First-principles data

gold manganese telluride (Au4MnTe4) (I-42m, No. 121); SevenNet-0 (machine-learned potential) (remark: doubtful: it relaxed to a cell whose proportions differ from the given one's by over 8%; without LO-TO splitting); maximum zone-center phonon frequency (no LO-TO splitting): 147 1/cm
MgNa2SiSe4 (I-42m, No. 121); GGA-PBEsol (remark: without LO-TO splitting); maximum zone-center phonon frequency (no LO-TO splitting): 437 1/cm
intermetallic TiCuNiGa (F-43m, No. 216); GGA-PBEsol (remark: without LO-TO splitting); maximum zone-center phonon frequency (no LO-TO splitting): 256 1/cm
Pt3Cu3Ga2 (Pmmm); GGA-PBEsol (remark: without LO-TO splitting); maximum zone-center phonon frequency (no LO-TO splitting): 219 1/cm
ruthenium palladium nickel silicide (RuPd2NiSi4) (Pm, No. 6); MACE-MPA-0 (machine-learned potential) (remark: without LO-TO splitting); maximum zone-center phonon frequency (no LO-TO splitting): 351 1/cm
intermetallic ScAgZnAl (F-43m, No. 216); MACE-MPA-0 (machine-learned potential) (remark: without LO-TO splitting); maximum zone-center phonon frequency (no LO-TO splitting): 226 1/cm
CS2 (P42/mnm, No. 136), at 6 GPa; rVV10 (remark: without LO-TO splitting); maximum zone-center phonon frequency (no LO-TO splitting): 1489 1/cm [lab value: CS2 (Cmce) at ambient pressure: highest zone-centre phonon 1530 cm⁻¹ (ATR infrared)]
C3F6 (P-1, No. 2), at 1 GPa; rVV10 (remark: without LO-TO splitting); maximum zone-center phonon frequency (no LO-TO splitting): 1747 1/cm
ordered Ba0.5Sr0.5TiO3 (P4mm, No. 99), +0.8% biaxial strain in the (001) plane; GGA-PBEsol (remark: without LO-TO splitting); maximum zone-center phonon frequency (no LO-TO splitting): 747 1/cm
intermetallic Ba2SrAu (Pmmn, No. 59); PET-OMat-S (machine-learned potential) (remark: without LO-TO splitting); maximum zone-center phonon frequency (no LO-TO splitting): 113 1/cm
Pb2SiS4 (P21/m); GGA-PBEsol (remark: without LO-TO splitting); maximum zone-center phonon frequency (no LO-TO splitting): 530 1/cm
C8H7ClO2Ru (P-1, No. 2); rVV10 (remark: without LO-TO splitting); maximum zone-center phonon frequency (no LO-TO splitting): 3186 1/cm